First-principles data

Task: estimate the DFT-r2SCAN result for ordered Cd₀.₂Hg₀.₈S (1 0 0) in Imm2, no. 44 (slab thickness = 4.2 Å).
Answer: average nearest-neighbor distance ⟨dNN⟩ 2.472 Å, geometric slab thickness excluding atomic radii 2.481 Å and minimum atomic pair distance r_min 2.471 Å

Experiment gives Ni5Gd (P6/mmm) a saturation moment per atom of 1.033 μB.
Task: estimate the DFT-PBEsol result for Ni₅Gd in P6/mmm, no. 191.
Answer: magnetic moment 1.38 μB per atom

Q: What does PBE+U give for Ag₃CuO₂ in R3̄m, no. 166?
A: The atomic volume is 17.5 Å³/atom.

Task: estimate the MACE-MPA-0+D3(BJ) (machine-learned potential) result for ordered Hf₁.₅Ti₁.₅N₂O₃ in Amm2, no. 38.
Answer: formation energy per atom -2.69 eV atom⁻¹

Task: estimate the DFT-PBE result for a Ge dopant on an Al site (Ge_Al) in ordered AlSb₀.₅As₀.₅ in P4̄m2, no. 115 (1 out of 16) (remark: doubtful: it includes the strain energy of another functional's geometry).
Answer: ΔE_sub 1.32 eV

Q: What does DFT-PBE give for ordered Si₀.₅Sn₀.₁₂₅Ge₀.₃₇₅ in Pm3̄m, no. 221?
A: The density ρ is 4.841 g/cc, the average nearest-neighbor distance ⟨dNN⟩ is 2.680 Å, the unit cell dimension a is 5.360 Å, the average distance d_avg from Sn to the 6 nearest atoms is 2.680 Å and the average distance d_avg from Ge to the 6 nearest atoms is 2.680 Å.

Task: estimate the DFT (LDA) result for a Se dopant on an As site (Se_As) (next to 3 Al and 1 Ga) in Al₃Ga₄BN₄As₄ in P3m1, no. 156 (1 out of 8).
Answer: average DOS within approximately ±0.4 eV of the Fermi level 0.102 states/eV per atom

Q: What does rev-vdW-DF2 give for an ultrathin sheet of ordered In₀.₅Ga₀.₅Se in P3m1, no. 156 (thickness of 3 layers) (remark: doubtful)?
A: The CBM depth below vacuum is 5.20 eV.

Task: estimate the r²SCAN+rVV10 result for an As dopant on a S site (As_S) (site 1 of 2) in ordered InSe₀.₅S₀.₅ in R3m, no. 160 (1 out of 8) (remark: doubtful: it includes the strain energy of another functional's geometry).
Answer: ΔE_sub 1.90 eV

Task: estimate the r²SCAN+rVV10 result for an ultrathin sheet of SnHfS₂Se₂ in P2/m, no. 10 (thickness of 2 layers).
Answer: ionisation energy 6.44 eV

Q: What does DFT-PBEsol give for rock-salt SnAs (1 1 0) (slab thickness = 6.1 Å)?
A: The work function Φ is 4.61 eV.

Q: What does DFT-PBE give for a Si dopant on a Ga site (Si_Ga) (next to 3 As and 1 Sb) in GaIn₂SbAs₂ in P3m1, no. 156 (1 out of 6) (remark: doubtful)?
A: The net spin magnetic moment per cell is 0.493 Bohr magnetons and the largest local magnetic moment (spin contribution) is 0.036 Bohr magnetons.

Q: What does LDA+U give for an ultrathin sheet of brucite-type H₂FeO₂ (thickness of 5 layers) (remark: doubtful)?
A: The magnetic moment is 0.80 μB per atom.

Task: estimate the PBE+D3(BJ) result for a sheet of HfTaS2Se2 in Pm (2 layers).
Answer: average nearest-neighbor distance ⟨dNN⟩ 2.530 Å, height difference Δz between the highest and lowest atoms 9.117 Å and average spacing between adjacent layers 5.954 Å

Q: What does DFT-PBEsol give for WHfC (112̄0) in P3m1, no. 156 (slab thickness = 4.6 Å)?
A: The work function Φ is 3.58 eV.

Q: What does PBE0@PBE give for a (1 0 0) slab of zircon (ZrSiO₄) (slab thickness = 9.9 Å)?
A: The CBM depth below vacuum is 2.02 eV.